Computed values

Crystal, Symmetry, Case, Theory, Remark, Result, measured
F6 Mn2 V1, P42/mnm, -, r²SCAN+U, -, shear modulus 30 GPa; Young's modulus 82 GPa, -
Fe5 Nb2 Zr1, P63mc, -, DFT-r2SCAN, -, formation energy -0.04 eV/atom, -
Ag1 Bi1 Se1 Te1, R3m, -, DFT-HSE06, -, calculated least direct gap 1.44 eV, -
silver iron sulfide (AgFeS2), Pna21, -, DFT-HSE06, -, calculated least direct gap 1.94 eV, -
O5 Sn1 V2, C2/c, -, r²SCAN+U, -, formation energy -2.28 eV/atom, -
Ge1 Hf2 O2, P-1, -, DFT-r2SCAN, -, magnetic moment 0.00 μB/atom, -
Ga1 N3 Sc2, Cmc21, -, DFT-r2SCAN, -, density 4.41 g/cm³; energy above competing phases 200 meV/atom; cohesive energy 5.68 eV/atom, -
C1 Cr6 Ga3 N2, P6322, -, "PBEsol+DMFT at 600 K with a fixed double counting, paramagnetic", -, "paramagnet's gap by DMFT 0.0 eV; mass enhancement by DMFT 3.08; electronic heat capacity coefficient γ by DMFT, per formula unit 113.1 mJ/(mol K²); instantaneous local moment by DMFT 2.46 μB; lasting local moment by DMFT 1.51 μB", -
Ag3 O4 Pd1 Y1, Pnma, -, r²SCAN+rVV10, -, magnetic moment 0.00 μB/atom, -
Pb5HfO8, P2/m, "light: 450, lifetime: 1, gap: HSE06, bands: semilocal", "a photovoltaic cell's simulation (drift-diffusion, with HSE06's gap and AMSET on r²SCAN's bands)", -, cell efficiency under the laser at 450 nm 52.7 %; open-circuit voltage under the laser at 450 nm 2.02 V; short-circuit current per watt under the laser at 450 nm 314 mA/W; fill factor under the laser at 450 nm 83 %, -
Fe1 I5 Tl3, Ibam, -, r²SCAN+U+rVV10, -, shear modulus 9 GPa; Young's modulus 22 GPa, -
Ga2 Se2 Te1, Cc, -, DFT-HSE06, -, calculated least direct gap 1.33 eV, -
defect chalcopyrite mercury thiogallate, -, reaction: uptake_O2, the RPA on a reaction (on r²SCAN's orbitals), -, energy given off on taking up O2 by the RPA 4.21 eV per molecule, -
Co2 F7 Ga1, C2221, -, r²SCAN+U, -, formation energy -2.55 eV/atom, -
Ca2 O5 Sc2, Pbam, -, DFT-r2SCAN, -, formation energy -3.55 eV/atom, -
Ga1 Ni2 Ta3, C2/m, -, DFT-r2SCAN, -, density 13.91 g/cm³; energy above competing phases 15 meV/atom; states at Fermi level 0.74 per eV per atom, -
Al22 As13 Na1 Te14, F-43m, (331) slab, DFT-r2SCAN, perhaps lowered by a distortion, surface energy 0.69 J/m2, -
nickel tungstate (NiWO4), P312, -, r²SCAN+U, the magnetic order is undecided, magnetic moment 0.11 μB/atom, -
FeRuPd2, I4/mmm, -, DFT-r2SCAN, -, density 10.74 g/cm³; energy above competing phases 213 meV/atom; cohesive energy 4.70 eV/atom; states at Fermi level 0.51 per eV per atom, -
Nb1 O4 Ta1, Pc, (001) slab, DFT-r2SCAN, -, surface energy 1.34 J/m2, -
Au1 Co1 Cu2 Ge1 Re1, P1, -, DFT-r2SCAN, -, volume 13.8 Å³/atom, -
La2MgSnTe6, Pmm2, -, r²SCAN+rVV10, -, density 6.11 g/cm³; energy above competing phases 22 meV/atom; cohesive energy 4.10 eV/atom; states at Fermi level 0.12 per eV per atom, -
I2 K2 Rb1, P4/nmm, (112) slab, r²SCAN+rVV10, -, work function 2.00 eV, -
BaV2Sb2, Pnma, -, DFT-r2SCAN, -, formation energy -0.49 eV/atom, -
Be10 O21 Sc4 Sr5, Imm2, -, DFT-r2SCAN, -, volume 10.8 Å³/atom, -
Fe3 La5 Ni3 O18, Cm, -, r²SCAN+U, -, largest atomic moment 3.38 μB; magnetisation 0.52 T; size of the spin polarisation at Fermi level 100 %; lead of parallel spins over the best other order 35 meV per magnetic atom, -
Ge7 Zr1, Cmcm, -, DFT-r2SCAN, -, density 5.78 g/cm³; cohesive energy 4.25 eV/atom; states at Fermi level 0.293 per eV per atom, -
BeTe, F-43m, -, r²SCAN+rVV10, -, bulk modulus 61 GPa, "bulk modulus = 66.8 GPa (zinc blende (B3), powder, 300 K)"
C1 O2 Ti2, Cm, -, r²SCAN+rVV10, -, magnetic moment 0.00 μB/atom, -
Ag2 Cu1 O4 P1, P-1, -, r²SCAN+rVV10, -, volume 12.4 Å³/atom, -
Au2 Hf1 S3, P21/m, -, r²SCAN+rVV10, -, magnetic moment 0.00 μB/atom, -
MgAl2S4, Pmn21, -, DFT-r2SCAN, -, volume 22.1 Å³/atom, MgAl2S4 (Pnma): volume = 19.10 Å³/atom (diffraction)